Computed values

formula  space group  case  functional  remark  result  measured
Ba1 O3 Pb2  Immm, no. 71  -  r²SCAN+rVV10  -  average volume per atom 18.6 Å^3/atom  -
Al2 Ca1 Te4  Cccm, no. 66  -  TASK  -  me* 0.35 m_e  -
MgV2O6  C2/m  -  LDA  doubtful: this method may have relaxed the cell to another structure than the given one  computed band gap 2.52 eV  -
Al1 La3 Y2  P4/mmm, no. 123  -  vdW-DF-cx  doubtful: it includes the strain energy of another functional's geometry  formation energy per atom -0.08 eV atom⁻¹  -
antiperovskite Ca₃SnO  -  -  PBEsol  -  average volume per atom 21.8 Å^3/atom  volume 22.59 Å³/atom (diffraction)
beta-As₂Te₃  R3̄m, no. 166  uniaxially strained by -4.5% along [0001], zero transverse strain  LDA  -  computed band gap 0.00 eV  unstrained As2Te3 (C2/m): band gap 1.0 eV (298 K)
Ge1 Se1 Te1  C2/m, no. 12  -  HSE06  -  density of states within about 0.2 eV of the Fermi energy 0.286 states/eV per atom  -
WRh2  Immm  -  HISS  -  polycrystalline transverse sound velocity 3.137 km/s; Debye temperature from elastic constants 432.6 K  -
Cl6 K1 V1  F4̄3m, no. 216  -  MACE-MPA-0 (machine-learned potential)  -  average volume per atom 30.5 Å^3/atom  -
Cd7Se3Te4  R3m  -  HISS  -  computed Eg^dir 1.333 eV  -
Al2 Ni3 Ti1  P4/mmm, no. 123  -  PBEsol+DMFT  -  largest screened d-shell local moment in the paramagnetic phase 0.243 μB; largest equal-time local magnetic moment of any d shell 1.622 μB; quasiparticle mass enhancement 1.263  -
Ag3 Ni1 Pd1  P2/m, no. 10  at p = 16 GPa  HSE12  -  computed band gap 0.00 eV  -